Computed values

When WVSe2Te2 (P-6m2, #187) (spin-paired calculation) is calculated with LDA+U, the volume per atom is 21 Å³ per atom. When LaZn2 (Imma, #74) is calculated with DFT (r2SCAN), the a-axis lattice constant is 4.674 Å, the length of lattice vector b is 7.623 Å, the lattice parameter c is 7.432 Å, the ρ_calc is 6.764 g/cm³, the ⟨dNN⟩ is 2.795 Å and the min. La–1NN distance is 3.141 Å. As measured, LaZn2 (Imma) has a = 4.677, b = 7.615, c = 7.749 Å (diffraction, on the paper's own axes). When GaInN2 (Cm, #8) is calculated with revPBE (remark: doubtful: it includes the strain energy of another functional's geometry), the formation energy per atom is 0.1 eV per atom. We ran DFT (PBEsol) on Sr2HfTiO6 (Pmm2, #25) (under biaxial strain of +1.5% in the (001) plane) (remark: doubtful) and found that its directionally averaged hole effective mass (harmonic mean) is 1.429 m_0. When SnGeSb4Se8 (P2/m) is calculated with PET-OMat-S (machine-learned potential), the formation energy per atom is -0.1 eV per atom. When Sn2AlTaO6 (P4/mmm, #123) is calculated with DFT (PBEsol), the formation energy per atom is -2.3 eV per atom. We ran DFT (PBEsol) on AuCu3-type LaBi3 and found that its bulk modulus B0 is 59 GPa. When In3Ga2AlN6 (Cm, #8) (under 4 GPa) is calculated with SevenNet-l3i5 (machine-learned potential), the volume per atom is 13 Å³ per atom.